How well do first-principles methods describe DyRu2Si2 (I4/mmm)?

Lattice constant a: calculated: GGA-PBEsol 4.135 Å | expt.: 4.131 Å (diffraction)
Lattice constant c: calculated: GGA-PBEsol 9.512 Å | expt.: 9.4 Å (diffraction)
Volume: calculated: PET-OMat-S (machine-learned potential) 16.68 Å³/atom; MS-PBEl 16.56 Å³/atom; GGA-PBEsol 16.27 Å³/atom; r²SCAN 16.47 Å³/atom; GGA-PBE 16.71 Å³/atom | expt.: 16.04 Å³/atom (diffraction)